Calculated properties

Within WC, BN in F-43m (+3% shear strain between [110] and [001]) is found to have a theoretical E$_{g}$ (direct) of 8.294 eV. Experiment gives BN (hexagonal (h-BN), P63/mmc) a smallest direct gap of 6.4 eV (film, 300 K, photocurrent spectroscopy). Within DFT-HSE06, Pb$_{3}$HgSTe$_{3}$ in Amm2, no. 38 is found to have an E$_{f}$ of -0.38 eV per atom. Within DFT-PBEsol, NaH in Fm-3m is found to have a polycrystalline shear modulus in the Voigt-Reuss-Hill approximation of 20.31 GPa, an aggregate Young's modulus Y (VRH) of 47.55 GPa, a c$_{11}$ of 47.53 GPa, a c$_{12}$ of 12.36 GPa, a c$_{44}$ of 22.35 GPa and a frequency of the highest optical mode at Γ in the computed cell of 836.8 cm^-1. ZrRuSn in P$\bar{6}$2m, no. 189 was studied in DFT-PBEsol, where its compression modulus equals 167 GPa. Within HSE03, Fe$_{2}$NiB$_{2}$ in P2/m, no. 10 is found to have a mean atomic volume of 9.1 Å³/atom. Within DFT-PBEsol, In2Al2P3Sb in Cm is found to have an E$_{f}$ of -0.28 eV per atom. Within HSEsol, WPd$_{2}$ in Immm, no. 71 (+3% (001) biaxial strain, out-of-plane dimension fixed) (remark: without LO-TO splitting) is found to have a top zone-centre optical mode of 220 cm^-1. orthorhombic Ta2MnVPt4 in No. 65 was studied in PBEsol+DMFT, where its max. long-lived d moment (PM state) equals 2.987 Bohr magnetons and its largest instantaneous d-shell moment m$_{inst}$ equals 3.280 Bohr magnetons. Within LAK, InMg5 in P4/mmm is found to have an electronic density of states near the Fermi level (within about 0.2 eV) of 0.379 states/eV per atom. Within MS-PBEl, Cu$_{2}$CdVS$_{2}$Se$_{2}$ in Fmm2, no. 42 (remark: doubtful: it includes the strain energy of another functional's geometry) is found to have an E$_{f}$ of -0.41 eV per atom. Ga$_{2}$AlSbAs$_{2}$ in Cm, no. 8 was studied in DFT-PBEsol, where its compression modulus equals 63 GPa. RhCuTe$_{4}$ in P2/m, no. 10 was studied in DFT-PBEsol, where its electronic density of states near the Fermi level (within about 0.4 eV) equals 0.421 states/eV per atom and its frequency of the highest optical mode at Γ in the computed cell equals 215.1 cm^-1. LiGaSSe in R3m, no. 160 was studied in rVV10, where its mean atomic volume equals 20.4 Å³/atom. InGaSSe in Cm, no. 8 was studied in HSE06+D3(BJ), where its theoretical band gap equals 1.25 eV. Within DFT-PBEsol, ordered Zn$_{0.25}$Cd$_{0.75}$Te in R3m, no. 160 (remark: without LO-TO splitting) is found to have a top zone-centre optical mode of 182 cm^-1. Within r2SCAN+D3(BJ), 2H-TaSe2 in P63/mmc (-1.6% uniaxial strain along [1-100]) is found to have a lattice parameter a of 3.411 Å, a c of 12.99 Å, a D$_{calc}$ of 8.505 g/cm3, a mean nearest-neighbour (NN) spacing of 2.577 Å, a minimum first-shell distance around Se of 2.577 Å and a distance from Se to its farthest first-shell neighbor of 2.593 Å. In the lab, unstrained TaSe2 (2H (C27), P63/mmc) shows a = 3.436 Å. In the lab, unstrained TaSe2 (2H, P63/mmc) shows a density of 8.669 g/cm³.